Calculated properties

trinickel silicide (Ni₃Si) [I4/mmm, no. 139]
functional: DFT (r2SCAN)
heat of formation: -0.39 eV per atom
experiment: Ni3Si (Pm-3m): formation enthalpy = -149.1 kJ/mol (298 K)

CsLaO₂ [P3̄m1, no. 164]
functional: r2SCAN+rVV10
magnetization M: 0.00 μB/atom

Co2Ni [R-3m]
functional: DFT (r2SCAN)
V/N: 10.6 Å^3/atom

KCuSb₂Se₄ [Cmcm, no. 63]
functional: r2SCAN+rVV10
B_0: 43 GPa

CsBe2F5 [P321]
functional: DFT-PBE
V/N: 17.2 Å^3/atom
experiment: CsBe2F5 (P4132): volume = 15.62 Å³/atom (diffraction)

inverse spinel nickel cobaltite [Imma, no. 74]
functional: DFT-PBE
maximum local magnetic moment: 1.35 μB
magnetization: 0.00 T
magnitude of the spin polarization at the Fermi level: 0.0 %
lowest energy among non-FM spin configurations, referenced to FM: -21 meV per magnetic atom
experiment: NiCo2O4 (spinel, Fd-3m): saturation moment per atom = 0.179 μB

platinum dioxide (PtO₂) [C2/m, no. 12]
functional: DFT (r2SCAN)
V/N: 11.2 Å^3/atom

Li3Sr2CaAs3 [P-6m2]
functional: DFT (r2SCAN)
V/N: 23.0 Å^3/atom

RbBaUTe₃ [C2/m, no. 12]
functional: DFT-PBE
magnetization M: 0.00 μB/atom

manganese iodide (MnI₂) [P3̄m1, no. 164]
functional: r2SCAN+rVV10
calculated minimum direct band gap: 2.54 eV
experiment: MnI2 (P-3m1): band gap = 4.4 eV (film, 1 layer, scanning tunnelling microscopy and spectroscopy)

NaPbO(OH) [P4/nmm]
functional: r2SCAN+rVV10
heat of formation: -1.36 eV per atom

KRh₂S₂ [I4/mmm, no. 139]
functional: DFT (r2SCAN)
remark: the magnetic order is undecided
magnetization M: 0.29 μB/atom

Er₅C₂N₂ [C2/m, no. 12]
functional: DFT (LDA)
density: 10.31 g/cm3
DOS(E_F): 0.57 per eV per atom

LuCuS2 [P3m1]
functional: HSEsol
calculated bandgap: 2.35 eV

PtSi2O6 [P-1]
functional: r2SCAN+rVV10
magnetization M: 0.00 μB/atom

CuAl₂AsSe₂ [I4̄m2, no. 119]
functional: DFT (r2SCAN)
V/N: 22.0 Å^3/atom